Computed values

Crystal & Symmetry & Functional & Result & experiment \\
\hline
AuBe5-type ZrNi$_5$ & F$\bar{4}$3m & r2SCAN & net magnetization 0.3 μB/atom & - \\
TlAg$_5$Se$_3$ & P4/nbm & r2SCAN & theoretical density 8.19 g/cm3; formation energy with respect to competing phases 5 meV atom⁻¹; crystal binding energy relative to isolated atoms 2.86 eV per atom & - \\
Ir$_2$Sn$_3$Bi$_3$ & R$\bar{3}$ & r2SCAN & bulk modulus K 82 GPa & - \\
cadmium chromate (CdCrO$_4$) & I4$_1$/amd & PBE & cell volume per atom 13 Å^3/atom & CdCrO4 (Cmcm): volume 14.29 Å³/atom (diffraction) \\
α-bismuth(III) oxide & P2$_1$/c & r2SCAN+U & net magnetization 0.0 μB/atom & - \\
MgNi11H6 & P-3m1 & PBE & formation energy from the elements 0.0 eV per atom & - \\
Pt2Ga & Pnma & PBE & elastic shear modulus 46.3 GPa; elastic modulus (E) 129 GPa & - \\
KGdO2 & R-3m & PBE & elastic shear modulus 45 GPa; elastic modulus (E) 113 GPa & - \\
ordered Sn$_{0.5}$Ge$_{0.5}$Se & P2$_1$/m & r2SCAN & formation energy from the elements -0.3 eV per atom & - \\
LiTaWO6 & P-421m & r2SCAN & cell volume per atom 11 Å^3/atom & - \\
CaSnF$_6$ & Cmcm & r2SCAN & cell volume per atom 20 Å^3/atom & - \\
ordered Cs$_{0.5}$Rb$_{0.5}$FeTe$_2$ & Cm & r2SCAN linear response & magnon bandwidth from linear-response theory 194 meV; spin-wave velocity (linear response) 87.4 km/s & - \\
CsTiO$_2$ & I$\bar{4}$2d & r2SCAN+U & calculated band-gap energy 1.1 eV & - \\
Tl2Pb3Se4 & R-3m & r2SCAN & formation energy from the elements -0.6 eV per atom & - \\
BaLa$_2$CoO$_5$ & I4/mcm & r2SCAN & theoretical density 6.67 g/cm3; formation energy with respect to competing phases -9 meV atom⁻¹; crystal binding energy relative to isolated atoms 6.16 eV per atom & - \\
La3Pt3Bi4 & I-43d & r2SCAN+rVV10 & formation energy from the elements -1.0 eV per atom & - \\